ZrGe2O6 in P-31m by strained cells' levels (r2SCAN, without spin-orbit coupling) => holes' deformation potential 2.1 eV
Zn2Al2O5 in #160 by DFT (r2SCAN) => volume 10.2 Å³/atom
BaCo2Si2 in #139 by DFT (r2SCAN) => rise of the highest Raman-active line for 1% of linear compression 11.0 cm⁻¹
TbCuAsH in #129 by DFT (r2SCAN) (remark: 4f moments left out) => net moment 0.00 μB/atom
Zn3InAlO6 in #160 by r2SCAN's bands fitted to HSE06's (with spin-orbit coupling) => band gap of the bands used, in HSE06 with spin-orbit coupling 3.09 eV
Ce3GeO8 in I-42m by hybrid DFT (HSE06) => theoretical least direct gap 3.41 eV
Ga4GeSb2Te in #82, temperature: 900, bands: hse06, carriers: electrons, doping: 19 by phonons at Γ and the response to a field (r2SCAN+rVV10) => static permittivity, as AMSET was given it 16.2, polar phonon's effective energy 25 meV
CdSnP2 chalcopyrite by hybrid DFT (HSE06) => theoretical least direct gap 1.17 eV, density 4.77 g/cm³, energy above competing phases -17 meV/atom; vs experiment: band gap = 1.17 eV (chalcopyrite, direct, lowest interband transition A), density = 4.85 g/cm³ (chalcopyrite, 298 K, X-ray)
RaP8 in P-1 by DFT (r2SCAN) => net moment 0.00 μB/atom
ZnIrF6 in R-3 by DFT (r2SCAN) => bulk modulus 39 GPa
Ag2SnSeS2 in #9 by DFT (r2SCAN) => density 5.16 g/cm³, energy above competing phases 7 meV/atom, cohesive energy 3.20 eV/atom
MgCu2-type BaRh2 by DFT (r2SCAN) => bulk modulus 105 GPa
CuFeO3 in #12 by r2SCAN+U => largest atomic moment 3.83 μB, magnetisation 0.00 T, lead of parallel spins over the best other order -179 meV per magnetic atom
Li2SnTeO6 in #34 by DFT (r2SCAN) => theoretical least direct gap 3.09 eV; vs experiment: band gap = 4.0 eV
ScHf3N4 in #221 by the Boltzmann equation for a metal (on r2SCAN's electron-phonon coupling, with PBEsol's spin-orbit correction) => mean free path of electrons at 300 K in r2SCAN, with any correction for spin-orbit coupling 6.5 nm, phonon-limited resistivity at 300 K 12.71 μΩ cm, resistivity at 300 K of a square wire 8 nm wide in r2SCAN, with any correction for spin-orbit coupling 20.0 μΩ cm, Drude lifetime of the electrons at 300 K in r2SCAN, with any correction for spin-orbit coupling 6.0 fs, ratio of the highest to the lowest resistivity by direction in r2SCAN, with any correction for spin-orbit coupling 1.00, phonon-limited resistivity at 300 K along the best direction in r2SCAN, with any correction for spin-orbit coupling 12.71 μΩ cm
Y2CoRu3 in R-3m by DFT (r2SCAN) => net moment 0.14 μB/atom
TeSe5 in #5 by r2SCAN with independent particles and HSE06's gap, at long wavelengths => long-wave birefringence by independent particles 0.946, long-wave refractive index by independent particles 4.33
Hf3NbC4 in R-3m by DFT (r2SCAN) => root-mean-square Fermi velocity 6.00 10⁵ m/s, plasma frequency along a 4.40 eV, plasma frequency along b 4.40 eV, plasma frequency along c 3.89 eV
ordered Ga0.5Al0.5N in #156 by HSE06, on the structure from r2SCAN, of the electrons alone, at long wavelengths => birefringence in HSE06 0.034, refractive index in HSE06 2.148
andalusite (Al2SiO5) by hybrid DFT (HSE06) => theoretical least direct gap 6.83 eV; vs experiment: band gap = 9.2 eV (andalusite, 300 K, normal-incidence specular reflectance)
CaV13O18 in #1 by r2SCAN+U => shear modulus 80 GPa, Young's modulus 200 GPa
CdAlSbSe in #160 by DFT (r2SCAN) => theoretical least direct gap 0.89 eV
Mn3Ag in #221, double counting: fixed, bands: r2scan, kelvin: 600 by r2SCAN+DMFT at 600 K with a fixed double counting, paramagnetic, with an assumed rate for phonons => paramagnet's resistivity at 600 K by DMFT 142 μΩ cm
In2BiP in #122 by hybrid DFT (HSE06) => volume 31.3 Å³/atom